Simulation summary

We ran PBEsol on Sc2ZnSi (P4/mmm, tetragonal) and found that its volume is 18 Å³ per atom. In experiments on NiSi (Pnma) at ambient pressure, the volume is 12.09 Å³/atom (diffraction). We ran PBEsol on B31 nickel monosilicide (at 15 GPa) and found that its volume is 11 Å³ per atom. We ran Stillinger-Weber (force field) on Hg2SeTe (P3m1) (+2.4% uniaxial strain along [11-20]) and found that its volume is 31 Å³ per atom. When Cu3O2Se (P-6m2) (at 2.5 GPa) is calculated with PET-MAD-S 1.6 (machine-learned potential), the volume is 13 Å³ per atom. In the lab, BaSnO3 (Pm-3m) shows a volume of 13.87 Å³/atom (diffraction). We ran MACE-MPA-0+D3(BJ) (machine-learned potential) on cubic perovskite barium stannate (started as Pm-3m) and found that its volume is 14 Å³ per atom. In the lab, Y2AlSi2 (Immm) shows a volume of 20.17 Å³/atom (diffraction). We ran PBEsol on Y2AlSi2 (Immm, orthorhombic) and found that its volume is 20 Å³ per atom. When Sr2SeSO2 (Cc, monoclinic) is calculated with SevenNet-0 (machine-learned potential) (remark: doubtful: the cells may differ in a second way, such as a distortion that only some of them made, so their differences needn't come from the stated change), the volume is 23 Å³ per atom. In experiments on unstrained WSi2 (I4/mmm), the volume is 13.48 Å³/atom (diffraction). We ran WC on tetragonal tungsten disilicide (I4/mmm, tetragonal) (-3.6% biaxial strain in the (001) plane) and found that its volume is 13 Å³ per atom. In experiments on FePS3 (C2/m), the volume is 19.73 Å³/atom (diffraction). We ran rev-vdW-DF2 on iron phosphorus trisulfide (C2/m, monoclinic) (remark: not the ground state) and found that its volume is 19 Å³ per atom. We ran MACE-MPA-0 (machine-learned potential) on ScZnInO4 (R3m) and found that its volume is 13 Å³ per atom. We ran GFN1-xTB (tight binding) on Sn3Ge5 (Pm, monoclinic) (+1% biaxial strain in the (001) plane) and found that its volume is 28 Å³ per atom. In experiments on unstrained VO2 (P42/mnm), the volume is 9.77 Å³/atom (diffraction). When rutile vanadium dioxide (P4_2/mnm, tetragonal) (+2% uniaxial strain along [100]) is calculated with PET-OMat-S (machine-learned potential), the volume is 10 Å³ per atom. When Na3AlGeSe (Ima2, orthorhombic) is calculated with SevenNet-0+D3(BJ) (machine-learned potential), the volume is 24 Å³ per atom. When KLiTa2O6 (R3, rhombohedral) (at 9 GPa) is calculated with PBEsol, the volume is 11 Å³ per atom. In the lab, Sc2O3 (Ia-3) shows a volume of 11.80 Å³/atom (diffraction). When scandium oxide (R-3c, rhombohedral) is calculated with MACE-MPA-0 (machine-learned potential), the volume is 12 Å³ per atom. In the lab, unstrained GaAs (F-43m) shows a volume of 22.59 Å³/atom (diffraction). When wurtzite gallium arsenide (P6_3mc, hexagonal) (+3.6% uniaxial strain along [11-20]) is calculated with Tersoff (force field), the volume is 23 Å³ per atom. When InAu7O4 (C2/m) (+1% biaxial strain in the (100) plane) is calculated with TPSS, the volume is 19 Å³ per atom. When HgZnSe2 (P3m1, trigonal) (+2% biaxial strain in the (0001) plane) is calculated with Stillinger-Weber (force field), the volume is 26 Å³ per atom. We ran LDA on CuAu-type GaInAs2 (-1% biaxial strain in the (001) plane) and found that its volume is 25 Å³ per atom. Measurements on TbN (Fm-3m) find a volume of 15.01 Å³/atom (diffraction). We ran PET-OMat-S (machine-learned potential) on NaCl-type terbium nitride and found that its volume is 15 Å³ per atom. We ran LAK on yttrium oxyselenide (P-3m1, trigonal) (+1% uniaxial strain along [0001]) and found that its volume is 18 Å³ per atom. We ran GFN1-xTB (tight binding) on In4As3P (P-43m) (+1.5% uniaxial strain along [001]) and found that its volume is 28 Å³ per atom. We ran r2SCAN on Cd3SnS4 (Pm-3m, cubic) and found that its volume is 21 Å³ per atom. When Cd3F2Br4 (I4/mmm, tetragonal) is calculated with LDA, the volume is 29 Å³ per atom. When MoNbS4 (Cmmm, orthorhombic) is calculated with r2SCAN, the volume is 19 Å³ per atom. When GeSi2P4 (P2_1/m, monoclinic) is calculated with PBE, the volume is 23 Å³ per atom. When ZnPdO2 (Pmna, orthorhombic) (+1% biaxial strain in the (010) plane) is calculated with MACE-MPA-0 (machine-learned potential), the volume is 13 Å³ per atom. Measurements on unstrained TiO2 (P42/mnm) find a volume of 10.41 Å³/atom (diffraction). When rutile titanium dioxide (-1% uniaxial strain along [100]) is calculated with PBEsol, the volume is 10 Å³ per atom. When FeTe2 (Pnnm) is measured, the volume is 21.44 Å³/atom (diffraction). When frohbergite (iron ditelluride) is calculated with r2SCAN, the volume is 21 Å³ per atom. When potassium nickel trifluoride (P4/mmm, tetragonal) (at 1.5 GPa) is calculated with PBEsol, the volume is 13 Å³ per atom. When SnSi6C7 (R3m) (-1.5% uniaxial strain along [1-100]) is calculated with PET-OMat-S (machine-learned potential), the volume is 11 Å³ per atom. We ran LDA on perovskite cesium cadmium fluoride and found that its volume is 17 Å³ per atom.